Simulation summary

Crystal	Symmetry	Theory	Modulus of rigidity [GPa]	Modulus of elasticity in tension [GPa]	Negative ratio of transverse to axial strain	Calculated density [g/cc]	Incompressibility K [GPa]	Universal elastic anisotropy index	experimental value
intermetallic Sr$_2$MgPt	R3m, no. 160	r2SCAN+rVV10	8.8	23.7	0.34	4.74	22.0	1.4	-
strontium metagermanate	P2$_1$/c, no. 14	r2SCAN	32.4	83.6	0.29	4.67	61.1	2.3	SrGeO3 (Pm-3m): bulk modulus = 194 GPa (powder X-ray diffraction in a diamond anvil cell); SrGeO3 (triclinic, P-1): density = 4.47 g/cm³ (direct density measurement)
intermetallic Zn$_2$GaAl$_9$	P4/mmm, no. 123	r2SCAN	35.4	93.5	0.32	3.89	87.7	0.01	-
Ca$_2$ZnAsP	P2$_1$/m, no. 11	r2SCAN	28.2	72.6	0.28	3.62	56.0	0.67	-
Ta$_2$GeC	P6$_3$/mmc, no. 194	r2SCAN	114	293	0.28	13.1	225	1.1	-
CuAuSeS$_3$	P2$_1$/m, no. 11	r2SCAN	26.0	65.0	0.25	5.93	35.1	2.3	-
Pr(SO$_4$)(OH)	P2$_1$/c, no. 14	r2SCAN	35.5	93.6	0.32	4.49	85.5	1.7	-
hafnium niobium silicide (Hf$_2$Nb$_3$Si$_4$)	P2$_1$/c, no. 14	r2SCAN	117	290	0.24	8.41	184	0.06	-
C26H6F10N2	P-1	r2SCAN+rVV10	6.2	16.5	0.33	1.80	12.9	12	-
intermetallic IrAu$_8$	I4/mmm, no. 139	r2SCAN	17.1	49.6	0.45	19.1	170	1.9	-
strontium calcium zinc silicide (SrCaZn$_2$Si$_2$)	P$\bar{3}$m1, no. 164	r2SCAN	46.2	109	0.18	3.89	54.8	0.65	-
intermetallic NbV$_5$Mo$_4$	P4/mmm, no. 123	r2SCAN	44.7	126	0.41	8.34	220	2.7	-
FePd4Cu	Cmmm	r2SCAN	61.5	165	0.35	10.8	179	1.3	-
intermetallic Sc$_2$ZrRh$_3$	Cmmm, no. 65	r2SCAN	29.5	83.3	0.41	7.98	153	3.6	-
cesium manganese phosphide (CsMnP)	P4/nmm, no. 129	r2SCAN+rVV10	21.4	49.9	0.17	4.60	22.9	1.5	-
Fe3IrSi4	R3	r2SCAN	111	281	0.26	8.38	195	0.18	-
BaYGa3O7	Cmm2	r2SCAN	41.8	110	0.32	5.27	102	1.1	-
half-Heusler FeTiTe	-	r2SCAN	83.1	212	0.28	7.70	157	0.23	-
Heusler Cu$_2$ZrIn	-	r2SCAN	56.2	147	0.31	8.49	130	0.86	-
Rb2NiO2	I4/mmm	r2SCAN+U	12.9	33.9	0.31	3.85	29.0	0.94	-
yttrium ruthenium telluride (Y$_7$Ru$_2$Te$_2$)	Imm2, no. 44	r2SCAN	33.4	85.6	0.28	6.04	64.4	0.17	-
intermetallic HoPtIn	P$\bar{6}$2m, no. 189	r2SCAN	35.3	95.8	0.36	12.3	112	0.83	-
MAX-phase V$_2$GaC	-	r2SCAN	132	321	0.22	6.48	189	0.18	density = 6.39 g/cm³ (theoretical density from lattice parameters)
cesium strontium bromide (CsSr$_2$Br$_5$)	Immm, no. 71	r2SCAN+rVV10	10.9	28.1	0.29	4.14	21.6	0.45	-